Calculated properties

trigonal BeCdNCl (No. 156), pressure: 5 GPa
functional: PW91
theoretical Eg: 0.53 eV

TiNb3Ru4 (Cmmm), +1% uniaxial strain along [100]
functional: GGA-PBE
cell parameter a: 6.746 Å
b: 12.10 Å
lattice parameter c: 3.060 Å
ρ_calc: 9.719 g/cc
mean distance to the closest neighbouring atom: 2.685 Å
smallest first-neighbour distance of niobium: 2.750 Å

MoTe2, free-standing 2D crystal, uniaxially strained in-plane by -0.75%, normal to a shortest lattice vector
functional: GGA-PBE
in-plane lateral strain: 0.462 %

orthorhombic TiMo (No. 65), pressure: 12 GPa
functional: PBEsol+SOC
theoretical Eg: 0.00 eV

MgPb2S2Se (P3m1)
functional: GGA-PBEsol
remark: without LO-TO splitting
highest phonon wavenumber at q = 0 (without LO–TO splitting): 341 1/cm

trigonal Cd2SbCl (No. 156)
functional: PET-OMat-S (machine-learned potential)
elastic tensor component C11: 19.33 GPa
elastic tensor component C12: 43.05 GPa
elastic tensor component C13: 22.86 GPa
elastic tensor component C33: 54.11 GPa
elastic tensor component C44: -3.22 GPa

rhombohedral Au2In3Sn (No. 160), under uniaxial strain of +0.5% in the [1-100] direction
functional: GGA-PBEsol
near-Fermi-level density of states (DOS, window half-width ≈ 0.2 eV): 0.357 states/eV per atom
strain energy: 0.118 meV per atom
axial stress under uniaxial loading (tensile positive): 0.264 GPa

trigonal In3Te2S (No. 164), (0001) biaxial strain, ε = -0.75%
functional: WC
near-Fermi-level density of states (DOS, window half-width ≈ 0.2 eV): 0.420 states/eV per atom

Ni5Ge3 (C2/c)
functional: PET-MAD-S 1.6 (machine-learned potential)
average volume per atom: 12.1 Å3/atom

LiFeAs2O7 (C2)
functional: PBE+U
total magnetic moment per atom: 0.00 μB per atom

TiW2NbSi4 (Pmm2)
functional: DFT-LDA
near-Fermi-level density of states (DOS, window half-width ≈ 0.2 eV): 0.488 states/eV per atom

NaPb5 (P-421m)
functional: GGA-PBEsol
average volume per atom: 32.4 Å3/atom

rhombohedral AuCuO2 (No. 166)
functional: WC
near-Fermi-level density of states (DOS, window half-width ≈ 0.2 eV): 0.471 states/eV per atom
average electron speed at the Fermi level: 3.339 10⁵ m/s

monoclinic Hf2Ti3MoN6 (No. 8)
functional: GGA-PBEsol
near-Fermi-level density of states (DOS, window half-width ≈ 0.4 eV): 0.409 states/eV per atom

monoclinic Ba2H6CoO6 (No. 14), (010) biaxial strain, ε = +1.2%
functional: GGA-PBE
total magnetic moment per atom: 0.20 μB per atom

trigonal InAl2As3 (No. 156), under uniaxial strain of +2.4% in the [0001] direction
functional: DFT-LDA
lowest optical phonon frequency at Γ (imaginary shown as negative): 49.25 1/cm

orthorhombic TaNb3N4 (No. 44), +2.4% (001) biaxial strain, out-of-plane dimension fixed
functional: GGA-PBEsol
near-Fermi-level density of states (DOS, window half-width ≈ 0.2 eV): 0.205 states/eV per atom
strain energy: 29.05 meV per atom
average in-plane stress (tensile positive): 17.82 GPa

orthorhombic Ti2PtPdSi2 (No. 31), (100) biaxial strain, ε = +1%
functional: GGA-PBE
strain energy: 2.413 meV per atom
average in-plane stress (tensile positive): 2.658 GPa

BiSbSTe2 (Pm), +0.75% biaxial strain in the (001) plane
functional: GGA-PBEsol
average volume per atom: 30.7 Å3/atom

hexagonal SnS (No. 187)
functional: GGA-PBEsol
average volume per atom: 23.3 Å3/atom
measured: SnS (Pnma): volume 24.31 Å³/atom (diffraction)

monoclinic Mo2SSe2Te (No. 6), under uniaxial strain of -2% in the [010] direction
functional: PET-OMat-S+D3(BJ) (machine-learned potential)
strain energy: 4.035 meV per atom
axial stress under uniaxial loading (tensile positive): -3.256 GPa

monoclinic MnPt2CoB2 (No. 8)
functional: GGA-PBEsol
near-Fermi-level density of states (DOS, window half-width ≈ 0.2 eV): 0.738 states/eV per atom
spin polarization near the Fermi level: -25.39 %

NbTaV2Si4 (Pmmm), at 4 GPa
functional: WC
near-Fermi-level density of states (DOS, window half-width ≈ 0.2 eV): 0.586 states/eV per atom

monoclinic TiPtNi2Si4 (No. 6), pressure: 10 GPa
functional: DFT-LDA
cell parameter a: 5.574 Å
b: 2.880 Å
lattice parameter c: 6.243 Å
ρ_calc: 7.832 g/cc
mean distance to the closest neighbouring atom: 2.335 Å
smallest first-neighbour distance of platinum: 2.425 Å